First-principles data

monoclinic HfO₂(010) surface (P2₁/c) (d_slab = 10.4 Å) was studied in DFT-LDA, where its IP equals 3.71 eV.
orthorhombic BaH₂(010) surface (d_slab = 8.2 Å) was studied in DFT (PBEsol), where its IP equals 3.62 eV.
An atomically thin sheet of ε-GaSe (2-layer slab) was studied in r2SCAN+D3(BJ), where its IP equals 5.72 eV. As measured, GaSe (P-6m2) has an ionisation energy of 5.4 eV (ultraviolet photoemission in ultrahigh vacuum).
SnSi₂Ge₃(010) surface (Imm2) (d_slab = 6.1 Å, hydrogen termination) was studied in PBE0@PBE, where its IP equals 4.92 eV.
An atomically thin sheet of ordered InSe₀.₅S₀.₅ was studied in RPBE (remark: doubtful), where its IP equals 6.21 eV.
ordered Sn₀.₂₅Si₀.₇₅C(112̄0) surface (P3m1) (d_slab = 8.1 Å) was studied in DFT-LDA, where its IP equals 5.09 eV.
Within HSE06@PBE, ordered Ga₀.₅Al₀.₅As(010) surface (Cm) (d_slab = 8.0 Å) is found to have an IP of 5.72 eV.
Within DFT (PBEsol), Ag₂S(100) surface (P4₃2₁2) (d_slab = 4.5 Å) is found to have an IP of 4.94 eV.
A sheet of SnSSe (C2/m) (1 layer) was studied in DFT-LDA, where its IP equals 6.29 eV.
An atomically thin sheet of MoS₂ was studied in WC, where its IP equals 5.95 eV.
Within LAK, Ga₂AlSbAs₂(100) surface (Imm2) (d_slab = 8.3 Å) is found to have an IP of 5.01 eV.
A sheet of 1T-HfS2 (P-3m1) (1 layer) was studied in rev-vdW-DF2, where its IP equals 6.64 eV.
Within revPBE+D3(BJ), Al₄P₂AsSb(112̄0) surface (R3m) (d_slab = 4.0 Å) is found to have an IP of 5.58 eV.
Within DFT (PBE), the (11-20) surface of YScInN3 (P3m1) (8.4 Å film) is found to have an IP of 3.58 eV.
Within RPBE, a (112̄0)-oriented slab of Ga₂AlP₂Sb (film thickness ~8 Å, plane indexed on the ordered lattice) is found to have an IP of 4.95 eV.
Within DFT (PBE), ordered Ge₀.₂₅Si₀.₇₅(100) surface (Fmm2) (d_slab = 9.7 Å, hydrogen termination) is found to have an IP of 4.66 eV.